## α-Sr3(PO4)2 [R-3m]
LAK results
average volume per atom: 13 Å³/atom
expt.: volume = 12.69 Å³/atom (diffraction)

## rocksalt silver bromide [Fm-3m]
HSE06+D3 results
TO phonon wavenumber at the Brillouin zone centre: 90.3 1/cm
expt.: zone-centre TO phonon = 81 cm⁻¹ (far-infrared spectroscopy)

## sulvanite Cu3VS4 [P-43m], on the r2SCAN structure
r2SCAN with independent particles and HSE06's gap, where absorption reaches 1 per μm results
remark: by direct transitions alone, 0.51 eV above the indirect gap
computed E_g (optical): 2.55 eV
expt.: optical gap = 1.3 eV (at an unstated temperature, by infrared absorption)

## HgCs2Se2 [Pbam]
DFT-r2SCAN results
average volume per atom: 42 Å³/atom
expt.: volume = 39.83 Å³/atom (100 K, diffraction)

## AlB2-type MnB2 [P6/mmm]
r2SCAN+D3 results
formation energy: -0.4 eV atom⁻¹
expt.: formation enthalpy = -94.1 kJ/mol (hexagonal, 298.15 K)

## CeNaP2Se6 [P21/c]
DFT-r2SCAN results
formation energy: -0.9 eV atom⁻¹

## orthorhombic palladium diselenide, structure from r2SCAN relaxation
PBE0 results
computed electronic band gap: 1.6 eV
expt.: band gap = 0.4 eV (powder, resistivity)

## rutile nickel fluoride
r2SCAN+rVV10 results
remark: in its own antiferromagnetic order
net magnetic moment μ: 0.0 μB per atom

## Cs2AgSbCl6 double perovskite [Fm-3m]
revPBE+D3 results
average volume per atom: 31 Å³/atom
expt.: volume = 30.32 Å³/atom (213 K, diffraction)

## NaV2O5 [Pmmn]
r2SCAN+rVV10 results
V spin magnetic moment m_s: 0.35 μ_B

## romarchite (tin monoxide)
DFT-r2SCAN results
formation energy: -1.4 eV atom⁻¹
expt.: formation enthalpy = -285.8 kJ/mol (298 K)

## zinc arsenide [P42/nmc]
DFT-HSE06 results
average volume per atom: 21 Å³/atom
expt.: volume = 20.33 Å³/atom (diffraction)

## KYTe2O6 [Pnma]
DFT-PBEsol results
a: 13.400 angstrom
lattice parameter b: 6.019 angstrom
unit-cell edge length c: 8.520 angstrom
expt.: a = 13.563, b = 5.991, c = 8.56 Å (298 K, diffraction, on the paper's own axes)

## Sn2LiAs2 [R-3m]
AM05 results
formation energy: -0.2 eV atom⁻¹

## Heusler Co2TiSn [Fm-3m]
HSE06+D3 results
average volume per atom: 13 Å³/atom
expt.: volume = 13.96 Å³/atom (diffraction)

## ZnSO4·7H2O [P212121]
SCAN results
average volume per atom: 9 Å³/atom

## rhombohedral vanadium sesquioxide
r2SCAN+rVV10 results
compression modulus: 210 GPa
expt.: bulk modulus = 165.79 GPa (α-Al2O3 type (trigonal), single crystal, 273 K, isothermal, Hill average, ultrasonic pulse)

## B2 CoTi
revPBE+D3 results
formation energy: -0.4 eV atom⁻¹
expt.: formation enthalpy = -82.6 kJ/mol (298 K, direct synthesis calorimetry)

## V4AlS8 [F-43m]
vdW-DF2 results
a: 9.970 angstrom
expt.: a = 9.688 Å (single crystal, single-crystal X-ray diffraction)

## rocksalt sodium fluoride
OFR2 results
remark: without LO-TO splitting
highest Γ-point phonon frequency: 264 1/cm
expt.: highest zone-centre phonon = 250.5 cm⁻¹

## CdCl2-type cobalt chloride [R-3m]
revPBE results
remark: it relaxed far from the starting structure
static relative permittivity: 6

## AuCu3-type Pt3Lu
revPBE results
average volume per atom: 17 Å³/atom
expt.: volume = 16.33 Å³/atom (diffraction)

## MgNb2O6 [Pbcn]
RPBE results
formation energy: -2.6 eV atom⁻¹
expt.: formation enthalpy = -2576 kJ/mol (powder, DSC heat of reaction of MgO with Nb2O5)

## T′-neodymium cuprate [I4/mmm]
BEEF-vdW results
remark: the same as without the splitting, since it is a metal in BEEF-vdW
highest zone-centre mode frequency (LO/TO splitting included): 483 1/cm

## B1 lead selenide, geometry from r2SCAN plus rVV10 nonlocal correlation
G0W0@r2SCAN results
computed smallest direct gap: 0.89 eV
expt.: smallest direct gap = 0.29 eV (rocksalt, 300 K)

## Sr3Ga3TaSi2O14 [P321]
DFT-HSE06 results
a: 8.327 angstrom
unit-cell edge length c: 5.079 angstrom
expt.: a = 8.293, c = 5.078 Å (diffraction)

## CaCl2-type calcium bromide [Pnnm]
optB86b-vdW results
average volume per atom: 32 Å³/atom
expt.: volume = 32.74 Å³/atom (diffraction)

## GdNO5H2 [P21]
HSE06+D3 results
formation energy: -1.6 eV atom⁻¹

## LiMgVO4 [Cmcm]
r2SCANh results
average volume per atom: 11 Å³/atom
expt.: volume = 10.80 Å³/atom (293 K, diffraction)

## copper thiophosphate [Pmn21]
SCAN results
computed smallest direct gap: 1.49 eV

## cesium tetrachlorocuprate [Pnma]
HSE06+D3 results
compression modulus: 15 GPa
expt.: bulk modulus = 15 GPa

## In2HgTe4 [I-42m]
DFT-r2SCAN results
a: 6.269 angstrom
unit-cell edge length c: 12.834 angstrom
expt.: a = 6.186, c = 12.37 Å (defect stannite)